Simulation summary

hybrid DFT (HSE06) gives tetragonal ordered Hf$_{0.5}$Zr$_{0.5}$Se$_2$ (I-4m2) (remark: doubtful: the step to a band edge, which was taken from another method's bands, may not hold here) a calculated E$_g$ (direct) of 0.647 eV.
rev-vdW-DF2 gives trigonal InB$_5$N$_3$P$_3$ (P3m1) a ΔE$_f$ of -0.3 eV atom⁻¹.
DFT-PBEsol gives hexagonal W$_2$NbC$_3$ (P-6m2) (P3m1 atomic arrangement with 33% mixed pairs) a ΔE$_f$ of -0.1 eV atom⁻¹.
MACE-MPA-0 (machine-learned potential) predicts that Pd3Ni5 (P2/m) has a mean atomic volume of 13 Å³ per atom.
PBE+U predicts that tetragonal Ni$_2$LuBaO$_5$ (P4/mmm) has a mean atomic volume of 13 Å³ per atom.
PET-OMAD-S (machine-learned potential) predicts that rhombohedral ordered Ga$_{0.75}$Al$_{0.25}$Bi (R3m) has a mean atomic volume of 32 Å³ per atom.
PET-OMat-S (machine-learned potential) gives CuCoNi2Al4 (Pmmm) (+2% uniaxial strain along [010], other dimensions held) an E$_{strained}$ − E$_{unstrained}$ of 2.753 meV per atom and a σ$_{uniaxial}$ (tensile > 0) of 3.496 GPa.
WC gives NbRu (P4/mmm) a mean atomic volume of 16 Å³ per atom. When it is measured, the volume is 15.21 Å³/atom (diffraction).
r2SCAN+rVV10 predicts that trigonal In$_2$CdGeO$_4$ (P-3m1) (in the CdIn$_2$SnO$_4$ lattice) has a density of states at the Fermi level of 0.169 states/eV per atom.
SevenNet-0 (machine-learned potential) gives Li2ClBr (R-3m) a bulk modulus B$_0$ of 28 GPa.
hybrid DFT (HSE06) gives tetragonal ordered SrZr$_{0.5}$Ti$_{0.5}$O$_3$ (P4/mmm) a calculated bandgap energy of 3.8 eV.
PET-MAD-S 1.6 (machine-learned potential) gives anti-NiAs-type NbN a bulk modulus B$_0$ of 276 GPa. Measurements on NbN (hexagonal epsilon-NbN, P63/mmc) find a bulk modulus of 360 GPa (powder, synchrotron XRD in diamond-anvil cell).